DFT results

Compound; Symmetry; Case; Functional; Remark; Result; measured
ReMoO6; Imma; pressure: 4.5 GPa; r2SCAN+rVV10; -; DOS within ~0.4 eV of EF 0.179 states/eV per atom; -
InSbSe2; I4/mcm; -; DFT (LDA); -; heat of formation -0.09 eV atom⁻¹; -
Ba2SrPBi; P4/mmm; -; HSEsol; -; calculated bandgap 0.00 eV; -
SbAlP2; R3m; -; DFT-PBE; -; "theoretical density 3.264 g/cc; nearest-neighbor distance averaged over all atoms 2.440 Å; lattice parameter a 3.879 Å; unit cell dimension c 24.68 Å; mean Sb-site bond distance (CN = 4) 2.912 Å"; -
LiC; Immm; -2.25% (100) biaxial strain, out-of-plane dimension fixed; DFT-PBE; -; "lowest optical phonon frequency at Γ (imaginary shown as negative) 282.0 cm-1; mean clamped-ion dielectric constant 3.390; mean long-wavelength refractive index 1.841"; -
RuNi6Al; P4/mmm; -; LAK; -; "DOS within ~0.2 eV of EF 0.466 states/eV per atom; electron spin polarization in an energy window around EF -43.24 %; maximum spin magnetic moment on a single atom 1.860 μB"; -
WNi; P4/mmm; +0.8% biaxial strain in the (001) plane; DFT-r2SCAN; -; lowest optical phonon frequency at Γ (imaginary shown as negative) 171.5 cm-1; -
fcc copper; -; (001) in-plane biaxial strain of -1%; DFT-PBEsol; doubtful; half-trace of the in-plane stress tensor (compression negative) -1.841 GPa; -
YSc2AlN4; C2/m; -; DFT-PBEsol; -; "theoretical density 4.775 g/cc; nearest-neighbor distance averaged over all atoms 2.191 Å; lattice parameter a 10.52 Å; unit-cell parameter b 3.171 Å; unit cell dimension c 5.532 Å; β (conventional cell) 99.44 degrees"; -
Bi2AlFeO6; R3; -; SevenNet-l3i5 (machine-learned potential); without LO-TO splitting; top zone-centre optical mode 637 cm-1; -
zinc tin trioxide (ZnSnO3); R3m; (0001) in-plane biaxial strain of -1.2%; DFT (LDA); without LO-TO splitting; top zone-centre optical mode 592 cm-1; -
C14 TaMn2; -; (10-10) in-plane biaxial strain of -1%; DFT-PBEsol; -; "unit cell dimension c 7.716 Å; theoretical density 12.82 g/cc; nearest-neighbor distance averaged over all atoms 2.457 Å; minimum first-shell coordination distance d_min of Ta 2.746 Å; maximum distance from Ta to its first-shell neighbors 2.925 Å; (10-10) out-of-plane strain 1.100 %"; unstrained TaMn2 (P63/mmc): a = 4.806, c = 7.952 Å (diffraction)
Cd3SeTe2; C222; (100) in-plane biaxial strain of -4.5%; DFT-PBE; -; average volume per atom 28.8 Å3/atom; -
cubic PbTiO3; Pm-3m; -; DFT-PBEsol; -; incompressibility 190 GPa; PbTiO3 (P4mm): bulk modulus = 81.56 GPa
RuMn3O8; Pm; -0.8% [100] uniaxial strain; MS2; not the ground state; magnetic moment 0.75 μB/atom; -
Ge2Sc2Se2Te3; Cm; -; DFT-PBEsol; -; CBM effective mass 0.61 m_0; -
LuAu2In; Fm-3m; -; DFT (LDA); -; "DOS within ~0.2 eV of EF 0.385 states/eV per atom; mean magnitude of the group velocity on the Fermi surface 9.028 10⁵ m/s"; -
Sn6As3I2Cl; C2/m; pressure: 0.5 GPa; DFT-r2SCAN; -; DOS within ~0.4 eV of EF 0.111 states/eV per atom; -
Pt2In3; P-3m1; -; DFT-r2SCAN; -; calculated bandgap 0.00 eV; -
BaSrRu2O6; Amm2; -; SevenNet-0 (machine-learned potential); -; "shear modulus (VRH average) 54.75 GPa; modulus of elasticity (Hill average) 144.8 GPa; Poisson's ratio (Hill) 0.322; aggregate compressional wave velocity VP 5.620 km/s; transverse acoustic velocity vT in polycrystalline form 2.879 km/s; elastic-constant Debye temperature TD 406.8 K"; -
K2Ni2Ge2O7; P-31m; -; DFT-r2SCAN; -; magnetic moment 0.00 μB/atom; -
CdZnSeTe; Pmm2; (001) in-plane biaxial strain of +2%; HSE06@PBE; -; calculated bandgap 1.54 eV; -
delafossite ScCuO2; R-3m; -; r2SCAN+D3(BJ); -; calculated bandgap 2.46 eV; optical gap = 3.88 eV (3-layer polytype, powder, UV-vis absorption spectra)
CaAg; Cmcm; -; DFT-PBEsol; -; "theoretical density 4.765 g/cc; nearest-neighbor distance averaged over all atoms 2.985 Å; lattice parameter a 3.964 Å; unit-cell parameter b 11.23 Å; unit cell dimension c 4.630 Å; mean Ag-site bond distance (CN = 2) 2.842 Å"; a = 4.058, b = 11.457, c = 4.654 Å (diffraction, on the paper's own axes)